DFT results

C12H9NOS2 [P2_1/c, No. 14]; HSE06+D3(BJ) (remark: doubtful: the cell isn't fully relaxed); computed band gap: 3.6 eV
CaNaAuGeS4 [C2, No. 5]; r²SCAN; computed band gap: 2.1 eV
In3Se2S [P3m1, No. 156]; r2SCAN+D3(BJ); computed band gap: 0.9 eV
intermetallic SrNiGa2 [Cmcm, No. 63]; PBEsol; computed band gap: 0.0 eV
calcium vanadium oxide (Ca3V2O8) [C2/m, No. 12]; GW (G0W0@r2SCAN); computed band gap: 5.8 eV; vs measured: Ca3V2O8 (R3c): optical gap 3.55 eV (powder, UV-vis diffuse reflectance onset)
intermetallic VPd4Au3 [Fmmm, No. 69], -1% biaxial strain in the (001) plane; r²SCAN; computed band gap: 0.0 eV
zirconium lead phosphide (Zr2PbP) [P6_3/mmc, No. 194], -1% biaxial strain in the (10-10) plane; r²SCAN; computed band gap: 0.0 eV
CrSBr [Pmmn, No. 59]; GW (G0W0@HSE06); computed band gap: 2.8 eV; vs measured: optical gap 1.34 eV (295 K, exciton resonance from polarised reflectance)
As4SO7 [P-1, No. 2]; HSE06+D3; computed band gap: 4.3 eV
molybdenum nitride (Mo2N) [P4_2/mnm, No. 136]; HSE06; computed band gap: 0.0 eV; vs measured: Mo2N (phase not stated): band gap 0 eV (a metal, no gap)
Y2Sb2Te3 [R-3m, No. 166]; HSE06; computed band gap: 0.0 eV
triclinic tetrathiafulvalene (C6H4S4), at 1 GPa; rVV10; computed band gap: 1.5 eV
intermetallic VAu6Li [P4/mmm, No. 123], on the lattice of VAu6Cu; PBEsol; computed band gap: 0.0 eV
cesium silver gold sulfide (Cs2AgAuS2) [Ama2, No. 40]; HISS+SOC; computed band gap: 1.2 eV
Ba2GeO4 [P2_1/c, No. 14], on the lattice of Sr2GeO4; PBEsol; computed band gap: 4.7 eV
cobalt silicide (Co3Si) [P6_3/mmc, No. 194]; PBEsol; computed band gap: 0.0 eV; vs measured: Co3Si (phase not stated): band gap 0 eV (metallic, no gap)
CBr2Se4 [Pna2_1, No. 33], +1.5% uniaxial strain along [010], other dimensions held; HSE06+D3; computed band gap: 2.5 eV
Zn3Hg2S4Te [Imm2, No. 44], -0.8% biaxial strain in the (001) plane; HSE06; computed band gap: 0.6 eV
intermetallic Cu2NiSn [P4/mmm, No. 123], -4.5% uniaxial strain along [110], other dimensions held; rev-vdW-DF2; computed band gap: 0.0 eV
NdCuAl [P-62m]; v2-sregTM; computed band gap: 0.0 eV
intermetallic Ta2W3Mo2 [R-3m, No. 166]; HSEsol+SOC; computed band gap: 0.0 eV
magnesium mercury sulfide (MgHg2S3) [Cc, No. 9]; r²SCAN; computed band gap: 1.0 eV
zirconium sulfide (ZrS5) [Cmcm, No. 63]; r2SCAN+D3(BJ); computed band gap: 0.0 eV
intermetallic CeV2 [P6/mmm, No. 191]; HSE06; computed band gap: 0.0 eV